DFT results

As measured, LiHg (Pm-3m) has a volume of 17.76 Å³/atom (diffraction). With DFT (LDA), we obtain for B2 LiHg a cell volume per atom of 16.4 Å3/atom. Calculations on Cd4ZnSe5 (I-4m2) (-0.8% uniaxial strain along [001]) with PET-OMat-S (machine-learned potential) yield a cell volume per atom of 28.5 Å3/atom. With DFT-PBEsol, we obtain for orthorhombic Ru2Co (Fmmm) a cell volume per atom of 12.9 Å3/atom. In the lab, CaS (Fm-3m) shows a volume of 23.03 Å³/atom (diffraction). With PBE+D2, we obtain for B1 calcium sulphide a cell volume per atom of 22.9 Å3/atom. With DFT (LDA), we obtain for trigonal Ti2VCu3 (P3m1) (at 8 GPa) a cell volume per atom of 12.1 Å3/atom. In the lab, Ba2In2O5 (Ima2) shows a volume of 16.97 Å³/atom (diffraction). Calculations on brownmillerite barium indium oxide with DFT-r2SCAN yield a cell volume per atom of 17.0 Å3/atom. When Rh2S3 (Pbcn) is measured, the volume is 15.54 Å³/atom (diffraction). Calculations on rhombohedral Rh2S3 (rhodium sesquisulfide) (R-3c) with DFT-r2SCAN yield a cell volume per atom of 16.4 Å3/atom. In experiments on unstrained Si (Ia-3), the volume is 18.26 Å³/atom (diffraction). With PET-OMAD-S (machine-learned potential), we obtain for elemental silicon-III (+1% biaxial strain in the (001) plane) a cell volume per atom of 18.2 Å3/atom. Calculations on orthorhombic InCuO (Aem2) with revPBE yield a cell volume per atom of 18.5 Å3/atom. With rVV10, we obtain for trigonal PbSi3C3Sn (P3m1) a cell volume per atom of 15.6 Å3/atom. In experiments on BaTiS3 (P63/mmc), the volume is 22.92 Å³/atom (diffraction). With DFT (LDA), we obtain for BaTiS3 (Pm-3m) a cell volume per atom of 21.0 Å3/atom. With DFT (LDA), we obtain for trigonal CdGeN2 (cadmium germanium nitride) (P3m1) a cell volume per atom of 13.2 Å3/atom.